DFT results

PBEsol+DMFT run on BiFeO3 [P4mm] finished: calculated Eg = 1.86 eV
PBEsol run on CrRh₆Ag [P4/mmm, no. 123] finished: incompressibility = 257 GPa
PET-MAD-S 1.6 (machine-learned potential) run on K₂CdSiTe₄ [I4̄2m, no. 121], +2% (110) biaxial strain finished: E(ε) − E(0) = 3.849 meV/atom, avg. in-plane stress (+ = tension) = 0.881 GPa
GFN1-xTB (tight binding) run on WZrSe₄ [Cmm2, no. 35] (remark: doubtful: it relaxed to a cell whose proportions differ from the given one's by over 8%) finished: lowest optical phonon frequency at Γ (imaginary shown as negative) = 77.97 cm^-1
r2SCAN run on Ca2SnO4 [I4/mmm], at 16 GPa finished: atomic volume = 12.5 A^3/atom [experiment: Ca2SnO4 (Pbam) at ambient pressure: volume 13.02 Å³/atom (diffraction)]
PET-OMat-S (machine-learned potential) run on TaCoNiPt [F4̄3m, no. 216] (remark: without LO-TO splitting) finished: highest phonon wavenumber at q = 0 (without LO–TO splitting) = 203 cm^-1
HSE06 run on Cu2CdSiS4 [Pmn21], +1.5% biaxial strain in the (010) plane, other dimensions held finished: calculated Eg = 2.23 eV [experiment: unstrained Cu2CdSiS4 (Pmn21): optical gap 2.52 eV (at an unstated temperature, by diffuse reflectance spectroscopy)]
r2SCAN run on hexagonal close-packed Ru, under +3.38% shear between [11̄00] and [0001] finished: average DOS within approximately ±0.2 eV of the Fermi level = 0.797 states/eV per atom, Fermi velocity averaged over the Fermi surface = 6.605 10⁵ m/s, E(ε) − E(0) = 9.730 meV/atom, shear stress τ = 6.729 GPa
MACE-MPA-0 (machine-learned potential) run on RuGe2 [P4/mmm] finished: incompressibility = 147 GPa
SevenNet-0 (machine-learned potential) run on KMgAsO₄ [I4̄, no. 82] finished: atomic volume = 18.3 A^3/atom
r2SCAN run on Ag2CuAlTe4 [I-4] finished: atomic volume = 29.2 A^3/atom
r2SCAN run on InGaS₃ [P6₁, no. 169], -2% (0001) biaxial strain finished: electron effective mass = 0.25 m0